DFT results

We ran PBEsol on Mg2 Sc1 Sn1 (P4/mmm) (ε_biax = -1.2% in the (001) plane) (remark: without LO-TO splitting) and found that its highest zone-center phonon is 279 cm⁻¹.
When S2 Si1 (P3221) (under 3 GPa) is calculated with r²SCAN (remark: without LO-TO splitting), the highest zone-center phonon is 561 cm⁻¹. In experiments on S2 Si1 (bulk chain structure of edge-sharing tetrahedra, Ibam) at ambient pressure, the highest zone-centre phonon is 630 cm⁻¹ (Raman).
When Au1 In1 Mg2 (Cmmm) is calculated with LDA (remark: without LO-TO splitting), the highest zone-center phonon is 300 cm⁻¹.
When Sc1 Sr1 Te4 Y1 (P2/m) (ε_biax = +1.6% in the (001) plane) is calculated with r²SCAN (remark: without LO-TO splitting), the highest zone-center phonon is 216 cm⁻¹.
We ran r2SCAN+D3(BJ) on Ca1 Cl4 Cu2 (P-42m) (remark: without LO-TO splitting) and found that its highest zone-center phonon is 287 cm⁻¹.
We ran PET-OMAD-S (machine-learned potential) on In2Ga3Sb5 (R3m) (remark: without LO-TO splitting) and found that its highest zone-center phonon is 209 cm⁻¹.
When Au1 C2 Sn1 Ti4 (P-6m2) is calculated with PBEsol (remark: without LO-TO splitting), the highest zone-center phonon is 629 cm⁻¹.
When AgAlSe2 (P3m1) (+1.5% uniaxial strain along [1-100], other dimensions held) is calculated with PBE0 (remark: without LO-TO splitting), the highest zone-center phonon is 362 cm⁻¹.
When Pd1 Pt6 Ti1 (P4/mmm) (ε_biax = +2% in the (001) plane) is calculated with PBEsol (remark: without LO-TO splitting), the highest zone-center phonon is 196 cm⁻¹.
We ran BEEF-vdW on Te6 Ti2 Zr1 (P-31m) (remark: without LO-TO splitting) and found that its highest zone-center phonon is 236 cm⁻¹.
When Br3 Ca1 K1 (Cmcm) (ε_biax = -0.75% in the (001) plane) is calculated with r²SCAN (remark: without LO-TO splitting), the highest zone-center phonon is 219 cm⁻¹.
When Au2 Ge2 Y1 (I4/mmm) is calculated with HSE06 (remark: without LO-TO splitting), the highest zone-center phonon is 289 cm⁻¹.
When half-Heusler NbIrGe (F-43m) is calculated with LDA (remark: without LO-TO splitting), the highest zone-center phonon is 224 cm⁻¹.
When ordered Sc0.5Al0.5N (P4/mmm) is calculated with N12 (remark: without LO-TO splitting), the highest zone-center phonon is 628 cm⁻¹.
We ran r²SCAN on ordered In0.25Al0.75Sb (Pmm2) (remark: without LO-TO splitting) and found that its highest zone-center phonon is 330 cm⁻¹.
When In1 O8 Sb1 V2 (P2) (at the lattice parameters of BiSbV2O8) is calculated with PBEsol (remark: without LO-TO splitting), the highest zone-center phonon is 877 cm⁻¹.
When Ni1 Sc1 Sn1 (P63mc) is calculated with PET-OMat-S (machine-learned potential) (remark: without LO-TO splitting), the highest zone-center phonon is 247 cm⁻¹.
We ran PBEsol on MgCdSn2P2As2 (P1) (+1.5% uniaxial strain along [100]) (remark: without LO-TO splitting) and found that its highest zone-center phonon is 349 cm⁻¹.
When As2 B3 Bi1 Ga1 Sb1 (Cm) is calculated with PBEsol (remark: without LO-TO splitting), the highest zone-center phonon is 625 cm⁻¹.
We ran EAM (force field) on Ti2PtAl3 (Cmmm) (remark: doubtful: it relaxed to a cell whose proportions differ from the given one's by over 8%; without LO-TO splitting) and found that its highest zone-center phonon is 297 cm⁻¹.
We ran HISS on Rh1 Ti2 (I4/mmm) (remark: without LO-TO splitting) and found that its highest zone-center phonon is 385 cm⁻¹.
We ran r2SCAN+D3(BJ) on Hf1 Na2 O6 W1 (R-3) (remark: without LO-TO splitting) and found that its highest zone-center phonon is 946 cm⁻¹.
We ran PBEsol on Bi2 Cd1 Si1 (I-42d) (+2% uniaxial deformation along [100]) (remark: without LO-TO splitting) and found that its highest zone-center phonon is 293 cm⁻¹.
We ran r²SCAN on Ba3 O4 Pt1 (I4/mmm) (ε_biax = -0.5% in the (001) plane) (remark: without LO-TO splitting) and found that its highest zone-center phonon is 638 cm⁻¹.
When Mo2 Te8 Ti1 W1 (Pmm2) (under 0.5 GPa) is calculated with r2SCAN+rVV10 (remark: without LO-TO splitting), the highest zone-center phonon is 286 cm⁻¹.
When Cu1 La1 Se1 Te1 (R-3m) is calculated with r²SCAN (remark: without LO-TO splitting), the highest zone-center phonon is 184 cm⁻¹.
When Cd4 Hg1 Se1 Te4 (I-4) (-1.2% uniaxial deformation along [110]) is calculated with r²SCAN (remark: without LO-TO splitting), the highest zone-center phonon is 172 cm⁻¹.
We ran r²SCAN on Co1 La1 Y1 (Immm) (-0.8% uniaxial deformation along [100]) (remark: without LO-TO splitting) and found that its highest zone-center phonon is 179 cm⁻¹.
When Co3 Ni2 Pd1 (P-6m2) (ε_biax = -1.5% in the (11-20) plane) is calculated with r²SCAN (remark: without LO-TO splitting), the highest zone-center phonon is 308 cm⁻¹.
We ran r²SCAN on Ba1 Ir2 Ru1 (R3m) (at the lattice parameters of BaIr2Ni) (remark: without LO-TO splitting) and found that its highest zone-center phonon is 203 cm⁻¹.
We ran SevenNet-l3i5 (machine-learned potential) on C3 Se1 Zn3 (P-6m2) (remark: without LO-TO splitting) and found that its highest zone-center phonon is 1769 cm⁻¹.
We ran PBEsol on Ba2Zn2PSbF2 (P4mm) (remark: without LO-TO splitting) and found that its highest zone-center phonon is 284 cm⁻¹.